Calculated properties

compound; space group; functional; remark; result; expt.
orthorhombic Sc4Sb2AsTe; Cmmm; HISS; -; volume 23.9 Å^3/atom; -
rhombohedral CaSrSTe; R3m; rVV10; -; volume 30.1 Å^3/atom; -
famatinite Cu3SbS4; I-42m; PBEsol; without LO-TO splitting; maximum zone-center phonon frequency (no LO-TO splitting) 306 cm-1; Cu3SbS4 (I-42m): highest zone-centre phonon 340 cm⁻¹ (nanostructure, micro-Raman)
trigonal AuAl3P4; P3m1; PET-OMat-S (machine-learned potential); without LO-TO splitting; maximum zone-center phonon frequency (no LO-TO splitting) 426 cm-1; -